Computed values

## LaYTa2O8 (space group C2, #5)
PBE results
length of lattice vector a: 7.154 Å
unit cell dimension b: 11.31 Å
length of lattice vector c: 5.146 Å
density ρ: 7.463 g cm⁻³
average nearest-neighbor distance: 1.987 Å
angle β between the conventional lattice vectors a and c: 129.9 °

## PdNiZn2 (space group P4/mmm), +1.6% uniaxial strain along [110]
PBE results
length of lattice vector a: 3.060 Å
length of lattice vector c: 5.716 Å
density ρ: 9.179 g cm⁻³
average nearest-neighbor distance: 2.554 Å
minimum distance from Pd to its nearest neighbors: 2.637 Å
d_max from Pd to its first coordination shell: 3.060 Å

## ScNbSi4 (space group I4/mmm, #139)
PBEsol results
length of lattice vector a: 5.087 Å
length of lattice vector c: 7.930 Å
density ρ: 4.050 g cm⁻³
average nearest-neighbor distance: 2.588 Å

## Sn2Ge2Se3Te (space group Pmmm, #47)
PBE results
length of lattice vector a: 4.235 Å
unit cell dimension b: 5.951 Å
length of lattice vector c: 8.468 Å
density ρ: 5.814 g cm⁻³
average nearest-neighbor distance: 2.955 Å

## MgGe2O5 (space group P-1, #2)
r2SCAN results
length of lattice vector a: 5.078 Å
unit cell dimension b: 5.495 Å
length of lattice vector c: 6.729 Å
density ρ: 5.116 g cm⁻³
average nearest-neighbor distance: 1.817 Å

## HfMn6Ge4Si2 (space group P6/mmm, #191)
PBE results
length of lattice vector a: 5.077 Å
length of lattice vector c: 7.969 Å

## Pb2TeS (space group P4/mmm, #123), at p = 1 GPa
PBEsol results
length of lattice vector a: 4.356 Å
length of lattice vector c: 6.166 Å
density ρ: 8.149 g cm⁻³
average nearest-neighbor distance: 3.080 Å
average distance from the Pb site to its 6 nearest neighbors: 3.081 Å

## NaTlNi2O3 (space group P212121, #19)
PBE+U results
length of lattice vector a: 6.371 Å
unit cell dimension b: 6.379 Å
length of lattice vector c: 9.369 Å

## B2 ruthenium aluminide (space group Pm-3m, #221)
r2SCAN results
length of lattice vector a: 2.982 Å
density ρ: 8.019 g cm⁻³
average nearest-neighbor distance: 2.583 Å
minimum distance from Ru to its nearest neighbors: 2.583 Å
d_max from Ru to its first coordination shell: 2.583 Å
experimental value: a = 2.992 Å (quoted from Fleischer et al.), density = 7.87 g/cm³ (CsCl type (B2), theoretical density)

## MoGeSi (space group Cmcm, #63)
PBE results
length of lattice vector a: 4.640 Å
unit cell dimension b: 8.074 Å
length of lattice vector c: 4.634 Å
density ρ: 7.524 g cm⁻³
average nearest-neighbor distance: 2.643 Å
minimum distance from Ge to its nearest neighbors: 2.640 Å

## Be3InPBi2 (space group P-6m2, #187)
PBE results
length of lattice vector a: 3.673 Å
length of lattice vector c: 13.31 Å
density ρ: 6.310 g cm⁻³
average nearest-neighbor distance: 2.468 Å

## TiTaAl2 (space group Cmmm, #65)
PBEsol results
length of lattice vector a: 5.596 Å
unit cell dimension b: 8.155 Å
length of lattice vector c: 2.813 Å
density ρ: 7.316 g cm⁻³
average nearest-neighbor distance: 2.798 Å

## In5GaAs5Sb (space group P3m1, #156)
PBEsol results
length of lattice vector a: 4.293 Å
length of lattice vector c: 21.28 Å
density ρ: 5.575 g cm⁻³
average nearest-neighbor distance: 2.610 Å

## TaWSe2Te2 (space group P-6m2), at 6 GPa
rev-vdW-DF2 results
length of lattice vector a: 3.410 Å
length of lattice vector c: 12.71 Å
density ρ: 10.10 g cm⁻³
average nearest-neighbor distance: 2.645 Å
minimum distance from Te to its nearest neighbors: 2.705 Å
d_max from Te to its first coordination shell: 2.705 Å

## In4Sb3P (space group P-43m, #215)
PBEsol results
length of lattice vector a: 6.359 Å
density ρ: 5.524 g cm⁻³
average nearest-neighbor distance: 2.682 Å

## SnGeSi4 (space group Cm), +1.6% uniaxial strain along [100]
r2SCAN results
length of lattice vector a: 11.31 Å
unit cell dimension b: 3.973 Å
length of lattice vector c: 13.21 Å
density ρ: 3.397 g cm⁻³
average nearest-neighbor distance: 2.407 Å
minimum distance from Si to its nearest neighbors: 2.338 Å